1. SnSb3Te6 (space group Cm), 2D sheet, 1 layer: HSE06+D3(BJ) calculated band gap 0.00 eV
2. Ti2RuPt5 (space group Pbam), neutral point defect V_Ti, 32-atom cell: hybrid DFT (HSE06) density of states within about 0.4 eV of the Fermi level 0.458 states/eV per atom
3. Hf2N2Se(100) surface (space group Immm), 12.4 Å film: PET-MAD-S 1.6 (machine-learned potential) surface energy 1.84 J/m2
4. Ba6Mg2In (space group Fmmm), neutral point defect V_Ba (next to 9 Ba, 1 In and 3 Mg), 27-atom cell, from the pure elements: MACE-MPA-0 (machine-learned potential) formation energy 1.15 eV
5. Rb2TiCl4Br2 (space group I4/mmm), (100) surface, 10.7 Å film: hybrid DFT (HSE06) ionization energy 7.53 eV
6. wurtzite magnesium telluride, point defect Rh_Mg, 1 in 18: DSH calculated widest gap near the Fermi level 2.861 eV, calculated gap between filled and empty levels 2.861 eV, net spin moment of the cell 3 μB, largest spin moment on one atom 2.040 μB; vs measured: undoped MgTe (β, wurtzite, P63mc): band gap 3.49 eV (direct)
7. TiIr2RhAl4(11-20) surface (space group R-3m), 8.5 Å film: DFT-PBEsol (remark: not the ground state) density of states within about 0.2 eV of the Fermi level 0.591 states/eV per atom
8. Co2PtNi9 (space group P-3m1): MACE-MPA-0 (machine-learned potential) formation energy -0.01 eV/atom
9. GaAl4P2As3 (space group R3m): DFT-PBEsol calculated widest gap near the Fermi level 1.142 eV, calculated gap between filled and empty levels 1.142 eV
10. Hf3TiS5Se3 (space group Cm), 2D sheet, 2 layers: mBEEF ionization energy 6.43 eV
11. HfTa2SnSe8 (space group P2/m), neutral Ta vacancy, 36-atom cell: DFT (r2SCAN) density of states within about 0.4 eV of the Fermi level 0.188 states/eV per atom
12. NiAsO4 (space group I41md): PET-OMat-S (machine-learned potential) (remark: doubtful: the cell is unstable against strain in DFT) elastic constant C44 93.75 GPa, Poisson's ratio (Hill average) 0.245, longitudinal speed of sound in a polycrystal 7.009 km/s, transverse speed of sound in a polycrystal 4.075 km/s, elastic Debye temperature 627.6 K
13. ZnGeN2 (space group I-42d): DFT-PBEsol elastic Debye temperature 592.6 K
14. Cd2HgSeTe2 (space group P3m1), neutral point defect Hg_Cd (next to 4 Te), 36-atom cell: DFT (r2SCAN) mean outward shift of the defect site's first shell of neighbours 0.007 Å, largest shift of a host atom 0.010 Å
15. ZrPt2S3Se3 (space group P3m1): r²SCAN+D3(BJ) lattice constant a 7.316 Å, lattice constant c 16.59 Å
16. Rh4Zn2SnSi (space group P4/mmm), point defect Sb_Sn, 1 in 4: DFT (LDA) density of states within about 0.4 eV of the Fermi level 0.336 states/eV per atom
17. EuPtGe (space group P213), (001) surface, 6.5 Å film: HISS calculated band gap 0.00 eV; vs measured: bulk EuPtGe (P213): band gap 0 eV (metallic, no gap)
18. Hf3AlC (space group Cmcm): PET-OMat-S (machine-learned potential) formation energy -0.63 eV/atom
19. Ag2Al(010) surface (space group P2_1/m), 7.5 Å film: r²SCAN+SOC (remark: doubtful: it includes the strain energy of another functional's geometry) surface energy 1.04 J/m2
20. SrMgGe (space group Pnma): DFT-PBEsol formation energy -0.57 eV/atom
21. Sn4Zn4Te7Se (space group Cm): rev-vdW-DF2 formation energy -0.27 eV/atom
22. AuAg4Al(100) surface (space group Cmmm), 7.8 Å film: HSE03 calculated band gap 0.00 eV
23. strontium orthosilicate (Sr2SiO4) (space group Fddd): rigid-ion Morse (force field) volume 15.6 Å³/atom
24. BaGa2Si2(110) surface (space group Cmcm), 11.9 Å film: DFT (LDA) (remark: doubtful) density of states within about 0.2 eV of the Fermi level 0.316 states/eV per atom
25. Y9Sn3PTe5 (space group C2), far pair: TM density of states within about 0.4 eV of the Fermi level 0.282 states/eV per atom
26. ZrSn2SSe5 (space group Cm), 2D sheet, 2 layers: HSE06+D3 (remark: doubtful) electron affinity 5.41 eV
27. Ag2GeTe3(010) surface (space group Cmc2_1), 7.6 Å film: DFT (r2SCAN) surface energy 0.16 J/m2
28. Nb2WReSe8 (space group Pmm2), point defect Sb_Se (site 3 of 4), 1 in 16: DFT-PBEsol density of states within about 0.4 eV of the Fermi level 0.459 states/eV per atom, net spin moment of the cell 0.000 μB, largest spin moment on one atom 0.000 μB
29. Sc8Te11Se (space group C2): DFT (r2SCAN) calculated band gap 0.34 eV
30. ScTi2Zn6 (space group P6/mmm): OFR2 density of states within about 0.2 eV of the Fermi level 0.801 states/eV per atom
31. NiAl2 (space group C2/m), (100) surface, 12.8 Å film: DFT (r2SCAN) work function 4.49 eV
32. PtIn5(110) surface (space group I4/mcm), 3.5 Å film: hybrid DFT (HSE06) density of states within about 0.2 eV of the Fermi level 0.490 states/eV per atom